Computed values

Calculations on a Ga_{Al} center in tetragonal NaAlSi in P4/nmm, No. 129 (1 of 8 replaced) with DFT (LDA) yield a mean density of states in a window of roughly ±0.4 eV centred on E_F of 0.165 states/eV per atom.

With DFT-r2SCAN, we obtain for a neutral Sr vacancy in cubic perovskite SrCrO3 in Pm-3m (40-atom cell) (remark: doubtful) a mean density of states in a window of roughly ±0.4 eV centred on E_F of 0.461 states/eV per atom.

With LAK, we obtain for monoclinic Hf3TaTi4Si8 in Pm, No. 6 a mean density of states in a window of roughly ±0.4 eV centred on E_F of 0.353 states/eV per atom.

With DFT-r2SCAN, we obtain for an Y_{La} center in trigonal La2Pd5Au5 in P-3m1, No. 164 (1 of 6 replaced) a mean density of states in a window of roughly ±0.4 eV centred on E_F of 0.369 states/eV per atom.

With rev-vdW-DF2, we obtain for a Bi_{Zn} center in rhombohedral ZnSiPAs in R3m, No. 160 (1 of 7 replaced) a mean density of states in a window of roughly ±0.4 eV centred on E_F of 0.318 states/eV per atom.

With r2SCAN+rVV10, we obtain for Au4In7Bi in Amm2 a mean density of states in a window of roughly ±0.4 eV centred on E_F of 0.329 states/eV per atom.

Calculations on rhombohedral NiS in R-3m, No. 166 with PW91 yield a mean density of states in a window of roughly ±0.4 eV centred on E_F of 0.673 states/eV per atom and a largest atomic spin magnetic moment of 0.449 μ_B. Experimentally, NiS (P63/mmc) has an ordered moment of 1.45 μB (powder, for Ni, 4.2 K, neutron diffraction).

Calculations on L12 NiPt3 in Pm-3m with DFT-PBEsol yield a mean density of states in a window of roughly ±0.4 eV centred on E_F of 1.471 states/eV per atom, a spin polarization near the Fermi level of -24.94 %, a largest atomic spin magnetic moment of 0.570 μ_B, an isotropically averaged Drude plasma energy of 7.159 eV, a bulk resistivity × MFP, directional mean of 4.394 10⁻¹⁶ Ω m² and a mixing enthalpy (reference states: Ni and Pt, both in space group Fm-3m) of -64.19 meV/atom.